DFT results

According to DFT (r2SCAN), NbNiTi [Fmmm, No. 69] has a dimensionless electron–phonon coupling λel-ph of 0.521 and a mean free path of electrons at 300 K of 2.492 nm.
According to DFT (r2SCAN), AuCuMgTi [F-43m, No. 216] (in the unit cell of MgTiAuAg) has a dimensionless electron–phonon coupling λel-ph of 0.521 and a mean free path of electrons at 300 K of 3.422 nm.
According to DFT-PBEsol, IrO2 (iridium(IV) oxide) [P42/mnm, No. 136] (uniaxially strained by +2% along [110]) has a dimensionless electron–phonon coupling λel-ph of 0.159 and a mean free path of electrons at 300 K of 15.38 nm.
At the DFT (r2SCAN) level, Pt2CuZn [Pmmm] shows a dimensionless electron–phonon coupling λel-ph of 0.173 and a mean free path of electrons at 300 K of 25.41 nm.
At the DFT (r2SCAN) level, TiTaN2 [Pmmn] shows a dimensionless electron–phonon coupling λel-ph of 0.473 and a mean free path of electrons at 300 K of 5.065 nm.
At the DFT (r2SCAN) level, ordered Ta0.5Nb0.5Mo [Fm-3m, No. 225] shows a dimensionless electron–phonon coupling λel-ph of 0.275 and a mean free path of electrons at 300 K of 15.62 nm.
At the DFT-PBEsol level, PtTiZr2 [Ama2, No. 40] (in the unit cell of TiNb2Pt) shows a dimensionless electron–phonon coupling λel-ph of 0.603 and a mean free path of electrons at 300 K of 2.645 nm.
At the DFT-PBEsol level, CoGa2 [P4/mmm] (+1% biaxial strain in the (110) plane) shows a dimensionless electron–phonon coupling λel-ph of 0.348 and a mean free path of electrons at 300 K of 11.26 nm.
According to DFT (r2SCAN), CuMo4Pt3 [Amm2, No. 38] has a dimensionless electron–phonon coupling λel-ph of 0.399 and a mean free path of electrons at 300 K of 5.089 nm.
At the DFT (r2SCAN) level, MnP-type WP [Pnma] (+2% uniaxial strain along [100]) shows a dimensionless electron–phonon coupling λel-ph of 0.499 and a mean free path of electrons at 300 K of 4.527 nm. Experimentally, unstrained WP (Pnma) has an electron–phonon coupling constant of 0.453 (single crystal, by McMillan's formula, McMillan formula).
According to DFT-PBEsol, Cu4MgY [F-43m, No. 216] has a dimensionless electron–phonon coupling λel-ph of 0.245 and a mean free path of electrons at 300 K of 9.998 nm.
At the DFT-PBEsol level, Au [Fm-3m] shows a dimensionless electron–phonon coupling λel-ph of 0.167 and a mean free path of electrons at 300 K of 36.37 nm. Experiment gives Au (Fm-3m) an electron–phonon coupling constant of 0.13 (femtosecond pump-probe reflectivity).
According to DFT (r2SCAN), CNNbTa [Pmm2, No. 25] has a dimensionless electron–phonon coupling λel-ph of 0.521 and a mean free path of electrons at 300 K of 4.160 nm.
According to DFT (r2SCAN), Ti3Al (trititanium aluminide) [Pmmn, No. 59] has a dimensionless electron–phonon coupling λel-ph of 0.457 and a mean free path of electrons at 300 K of 2.640 nm.
At the DFT (r2SCAN) level, Ti3InO [Cmmm] shows a dimensionless electron–phonon coupling λel-ph of 0.350 and a mean free path of electrons at 300 K of 3.545 nm.
According to DFT-PBEsol, MgLaCuZn [F-43m] (on the lattice of MgScCuZn) has a dimensionless electron–phonon coupling λel-ph of 0.297 and a mean free path of electrons at 300 K of 9.917 nm.
According to DFT (r2SCAN), GeTi [Pnma, No. 62] (in the unit cell of TiSi) (remark: doubtful) has a dimensionless electron–phonon coupling λel-ph of 0.095 and a mean free path of electrons at 300 K of 19.75 nm.
At the DFT-PBEsol level, C6NbRuW4 [P-6m2, No. 187] (remark: doubtful) shows a dimensionless electron–phonon coupling λel-ph of 0.401.
At the DFT (r2SCAN) level, Al2CuRu [Cmmm, No. 65] shows a dimensionless electron–phonon coupling λel-ph of 0.275 and a mean free path of electrons at 300 K of 12.28 nm.
According to DFT-PBEsol, V6CN5 [Amm2] (on the lattice of Ta6CN5) has a dimensionless electron–phonon coupling λel-ph of 0.226 and a mean free path of electrons at 300 K of 7.029 nm.
According to DFT (r2SCAN), Pt (platinum) has a dimensionless electron–phonon coupling λel-ph of 0.681 and a mean free path of electrons at 300 K of 5.095 nm. In experiments on it, the electron–phonon coupling constant is 0.6 (empirical, from tunnelling, Tc and specific heat).
According to DFT (r2SCAN), Al3GeSr2 [R-3m, No. 166] (remark: doubtful: two programs disagree under PBEsol) has a dimensionless electron–phonon coupling λel-ph of 0.519.
At the DFT-PBEsol level, B20 GaPd (in the unit cell of PdAl) shows a dimensionless electron–phonon coupling λel-ph of 0.226 and a mean free path of electrons at 300 K of 13.52 nm.
At the DFT (r2SCAN) level, Mo3Ta2Ti [Cmm2, No. 35] shows a dimensionless electron–phonon coupling λel-ph of 1.428 and a mean free path of electrons at 300 K of 3.651 nm.